Q: What does MACE-MPA-0 (machine-learned potential) give for PbSiGe2 (Pmm2)?
A: The VRH shear modulus G is 17.68 GPa, the Young's modulus (Voigt–Reuss–Hill average) is 47.16 GPa, the Hill-averaged Poisson ratio is 0.334, the polycrystalline longitudinal sound velocity is 3.446 km/s, the S-wave velocity of the polycrystalline material is 1.721 km/s and the θD from the mean sound velocity is 192.9 K.

Task: estimate the PET-OMat-S (machine-learned potential) result for NbNa3Se2Te2 (Fmm2).
Answer: VRH shear modulus G 6.29 GPa, Young's modulus (Voigt–Reuss–Hill average) 16.76 GPa, Hill-averaged Poisson ratio 0.331, polycrystalline longitudinal sound velocity 2.504 km/s, S-wave velocity of the polycrystalline material 1.258 km/s and θD from the mean sound velocity 135.2 K

Task: estimate the MACE-MPA-0 (machine-learned potential) result for MnLaNP (P4/nmm).
Answer: VRH shear modulus G 70.59 GPa, Young's modulus (Voigt–Reuss–Hill average) 183.6 GPa, elastic stiffness c11 254.8 GPa, elastic stiffness c12 127.1 GPa, elastic stiffness c13 115.2 GPa and elastic stiffness c33 182.5 GPa

Q: What does MACE-MPA-0 (machine-learned potential) give for SnZr2C MAX phase (P63/mmc)?
A: The VRH shear modulus G is 94.29 GPa, the Young's modulus (Voigt–Reuss–Hill average) is 235.8 GPa, the elastic stiffness c11 is 281.6 GPa, the elastic stiffness c12 is 108.0 GPa, the elastic stiffness c13 is 89.41 GPa and the elastic stiffness c33 is 279.1 GPa.
In experiments on it, the Young's modulus is 178 GPa.

Q: What does SevenNet-0 (machine-learned potential) give for OsCoBa2O6 (Fm-3m)?
A: The VRH shear modulus G is 34.00 GPa, the Young's modulus (Voigt–Reuss–Hill average) is 91.15 GPa, the Hill-averaged Poisson ratio is 0.341, the polycrystalline longitudinal sound velocity is 4.328 km/s, the S-wave velocity of the polycrystalline material is 2.128 km/s and the θD from the mean sound velocity is 297.2 K.

Q: What does MACE-MPA-0 (machine-learned potential) give for Pt4PdCo2 (I4mm)?
A: The VRH shear modulus G is 83.08 GPa, the Young's modulus (Voigt–Reuss–Hill average) is 222.9 GPa, the elastic stiffness c11 is 389.6 GPa, the elastic stiffness c12 is 125.8 GPa, the elastic stiffness c13 is 194.6 GPa and the elastic stiffness c33 is 304.6 GPa.

Q: What does PET-OMat-S (machine-learned potential) give for Mn2CoSc3 (P4/mmm)?
A: The VRH shear modulus G is 38.73 GPa, the Young's modulus (Voigt–Reuss–Hill average) is 94.80 GPa, the elastic stiffness c11 is 109.3 GPa, the elastic stiffness c12 is 30.50 GPa, the elastic stiffness c13 is 43.78 GPa and the elastic stiffness c33 is 68.04 GPa.

Q: What does PET-MAD-S 1.6 (machine-learned potential) give for AuZn (P21/m)?
A: The VRH shear modulus G is 21.16 GPa, the Young's modulus (Voigt–Reuss–Hill average) is 59.54 GPa, the Hill-averaged Poisson ratio is 0.407, the polycrystalline longitudinal sound velocity is 3.122 km/s, the S-wave velocity of the polycrystalline material is 1.237 km/s and the θD from the mean sound velocity is 166.5 K.

Task: estimate the SevenNet-l3i5 (machine-learned potential) result for YIn3AlN5 (Imm2).
Answer: VRH shear modulus G 44.98 GPa, Young's modulus (Voigt–Reuss–Hill average) 121.1 GPa, Hill-averaged Poisson ratio 0.346, polycrystalline longitudinal sound velocity 5.766 km/s, S-wave velocity of the polycrystalline material 2.796 km/s and θD from the mean sound velocity 376.7 K

Q: What does r²SCAN give for SnFeBiSrO6 (R3) (using the SrBiFeTiO6 cell parameters)?
A: The VRH shear modulus G is 73.61 GPa, the Young's modulus (Voigt–Reuss–Hill average) is 193.9 GPa, the elastic stiffness c11 is 298.1 GPa, the elastic stiffness c12 is 166.3 GPa, the elastic stiffness c13 is 109.2 GPa and the elastic stiffness c33 is 247.3 GPa.

Task: estimate the MACE-MPA-0+D3(BJ) (machine-learned potential) result for In2Mg2S3Te2 (P-3m1).
Answer: VRH shear modulus G 16.12 GPa, Young's modulus (Voigt–Reuss–Hill average) 41.72 GPa, elastic stiffness c11 63.69 GPa, elastic stiffness c12 27.67 GPa, elastic stiffness c13 13.23 GPa and elastic stiffness c33 68.27 GPa

Q: What does PET-OMat-S (machine-learned potential) give for BeHg4S5 (R3m)?
A: The VRH shear modulus G is 11.28 GPa, the Young's modulus (Voigt–Reuss–Hill average) is 31.60 GPa, the elastic stiffness c11 is 59.81 GPa, the elastic stiffness c12 is 48.30 GPa, the elastic stiffness c13 is 41.89 GPa and the elastic stiffness c33 is 108.6 GPa.

Q: What does PET-MAD-S 1.6 (machine-learned potential) give for NaSr3Pd (I4mm)?
A: The VRH shear modulus G is 6.94 GPa, the Young's modulus (Voigt–Reuss–Hill average) is 17.83 GPa, the elastic stiffness c11 is 33.80 GPa, the elastic stiffness c12 is 10.70 GPa, the elastic stiffness c13 is 6.72 GPa and the elastic stiffness c33 is 17.03 GPa.

Task: estimate the GGA-PBEsol result for CaLi2GeSe4 (I-42m) (using the Li2PbGeSe4 cell parameters).
Answer: VRH shear modulus G 14.64 GPa, Young's modulus (Voigt–Reuss–Hill average) 38.31 GPa, elastic stiffness c11 63.73 GPa, elastic stiffness c12 14.78 GPa and elastic stiffness c13 27.97 GPa

Task: estimate the MACE-MPA-0+D3(BJ) (machine-learned potential) result for ScTiO3 (Pmn21).
Answer: VRH shear modulus G 97.23 GPa, Young's modulus (Voigt–Reuss–Hill average) 249.1 GPa, Hill-averaged Poisson ratio 0.281, polycrystalline longitudinal sound velocity 8.152 km/s, S-wave velocity of the polycrystalline material 4.500 km/s and θD from the mean sound velocity 699.0 K

Q: What does PET-MAD-S 1.6 (machine-learned potential) give for ZnTiGa2 (P4/mmm) (on the lattice of MgTiGa2)?
A: The VRH shear modulus G is 32.83 GPa, the Young's modulus (Voigt–Reuss–Hill average) is 85.65 GPa, the elastic stiffness c11 is 118.6 GPa, the elastic stiffness c12 is 46.37 GPa, the elastic stiffness c13 is 53.39 GPa and the elastic stiffness c33 is 113.8 GPa.

Task: estimate the PET-OMat-S (machine-learned potential) result for FeSiAl (I4mm).
Answer: VRH shear modulus G 87.04 GPa, Young's modulus (Voigt–Reuss–Hill average) 214.8 GPa, elastic stiffness c11 194.0 GPa, elastic stiffness c12 102.6 GPa, elastic stiffness c13 102.4 GPa and elastic stiffness c33 208.7 GPa

Task: estimate the EAM (force field) result for PdCo3Fe (P21/m).
Answer: VRH shear modulus G 49.05 GPa, Young's modulus (Voigt–Reuss–Hill average) 134.0 GPa, Hill-averaged Poisson ratio 0.366, polycrystalline longitudinal sound velocity 4.988 km/s, S-wave velocity of the polycrystalline material 2.295 km/s and θD from the mean sound velocity 335.4 K

Q: What does rev-vdW-DF2 give for CoCl2 (P-3m1)?
A: The VRH shear modulus G is 11.24 GPa, the Young's modulus (Voigt–Reuss–Hill average) is 29.66 GPa, the highest spin moment of any atom is 2.481 Bohr magnetons, the energy relative to the R-3m phase is -0.82 meV per atom and the Hill-averaged Poisson ratio is 0.320.
As measured, CoCl2 (R-3m) has an ordered moment of 3.15 μB (for Co, 4.2 K).

Task: estimate the PET-MAD-S 1.6 (machine-learned potential) result for KB6 (Pm-3m).
Answer: VRH shear modulus G 90.94 GPa, Young's modulus (Voigt–Reuss–Hill average) 214.2 GPa, elastic stiffness c11 276.7 GPa, elastic stiffness c12 27.66 GPa, elastic stiffness c44 73.54 GPa and Hill-averaged Poisson ratio 0.177

Task: estimate the GFN1-xTB (tight binding) result for Al3Ga2InP6 (R3).
Answer: VRH shear modulus G 35.18 GPa, Young's modulus (Voigt–Reuss–Hill average) 90.50 GPa, elastic stiffness c11 122.3 GPa, elastic stiffness c12 51.15 GPa, elastic stiffness c13 36.36 GPa and elastic stiffness c33 143.4 GPa

Task: estimate the SevenNet-l3i5 (machine-learned potential) result for Sc3MgSe (Cmcm) (remark: doubtful: it relaxed to a cell whose proportions differ from the given one's by over 8%).
Answer: VRH shear modulus G 21.50 GPa, Young's modulus (Voigt–Reuss–Hill average) 58.74 GPa, Hill-averaged Poisson ratio 0.366, polycrystalline longitudinal sound velocity 5.429 km/s, S-wave velocity of the polycrystalline material 2.494 km/s and θD from the mean sound velocity 294.7 K

Task: estimate the MACE-MPA-0 (machine-learned potential) result for La2RuAlO6 (R-3).
Answer: VRH shear modulus G 53.66 GPa, Young's modulus (Voigt–Reuss–Hill average) 146.0 GPa, elastic stiffness c11 254.4 GPa, elastic stiffness c12 152.2 GPa, elastic stiffness c13 132.5 GPa and elastic stiffness c33 234.0 GPa

Q: What does GGA-PBEsol give for KCs3I4 (Cmmm)?
A: The VRH shear modulus G is 4.74 GPa, the Young's modulus (Voigt–Reuss–Hill average) is 12.36 GPa, the Hill-averaged Poisson ratio is 0.302, the polycrystalline longitudinal sound velocity is 2.123 km/s and the S-wave velocity of the polycrystalline material is 1.130 km/s.

Q: What does SevenNet-l3i5 (machine-learned potential) give for Ga6P2AsSb3 (P3m1)?
A: The VRH shear modulus G is 24.12 GPa, the Young's modulus (Voigt–Reuss–Hill average) is 62.39 GPa, the elastic stiffness c11 is 83.21 GPa, the elastic stiffness c12 is 35.05 GPa, the elastic stiffness c13 is 30.71 GPa and the elastic stiffness c33 is 93.92 GPa.

Task: estimate the PET-OMat-S (machine-learned potential) result for RhRbS2 (R-3m).
Answer: VRH shear modulus G 33.25 GPa, Young's modulus (Voigt–Reuss–Hill average) 84.54 GPa, elastic stiffness c11 129.1 GPa, elastic stiffness c12 36.82 GPa, elastic stiffness c13 37.57 GPa and elastic stiffness c33 83.33 GPa

Task: estimate the PET-OMat-S (machine-learned potential) result for PtCoNi2B4 (Pm).
Answer: VRH shear modulus G 91.84 GPa, Young's modulus (Voigt–Reuss–Hill average) 247.3 GPa, Hill-averaged Poisson ratio 0.346, polycrystalline longitudinal sound velocity 6.289 km/s, S-wave velocity of the polycrystalline material 3.050 km/s and θD from the mean sound velocity 495.8 K

Q: What does HISS give for NiLaO6Br (P312) (remark: not the ground state)?
A: The VRH shear modulus G is 61.22 GPa, the Young's modulus (Voigt–Reuss–Hill average) is 161.7 GPa, the elastic stiffness c11 is 254.1 GPa, the elastic stiffness c12 is 126.7 GPa, the elastic stiffness c13 is 96.92 GPa and the elastic stiffness c33 is 212.3 GPa.

Task: estimate the optPBE-vdW result for LiSrP (P63/mmc).
Answer: VRH shear modulus G 37.80 GPa, Young's modulus (Voigt–Reuss–Hill average) 88.93 GPa, elastic stiffness c11 104.8 GPa, elastic stiffness c12 19.97 GPa and elastic stiffness c13 23.48 GPa

Task: estimate the PET-MAD-S 1.6 (machine-learned potential) result for MoTaSi2 (R-3m).
Answer: VRH shear modulus G 62.14 GPa, Young's modulus (Voigt–Reuss–Hill average) 165.1 GPa, elastic stiffness c11 235.8 GPa, elastic stiffness c12 106.8 GPa, elastic stiffness c13 136.6 GPa and elastic stiffness c33 211.7 GPa

Q: What does MACE-MPA-0 (machine-learned potential) give for Ti2AlSi2 (Immm)?
A: The VRH shear modulus G is 82.70 GPa, the Young's modulus (Voigt–Reuss–Hill average) is 211.5 GPa, the Hill-averaged Poisson ratio is 0.279, the polycrystalline longitudinal sound velocity is 8.197 km/s, the S-wave velocity of the polycrystalline material is 4.539 km/s and the θD from the mean sound velocity is 613.2 K.

Task: estimate the MACE-MPA-0 (machine-learned potential) result for PbNb6Ti (Amm2).
Answer: VRH shear modulus G 44.24 GPa, Young's modulus (Voigt–Reuss–Hill average) 121.5 GPa, Hill-averaged Poisson ratio 0.374, polycrystalline longitudinal sound velocity 4.930 km/s, S-wave velocity of the polycrystalline material 2.215 km/s and θD from the mean sound velocity 280.2 K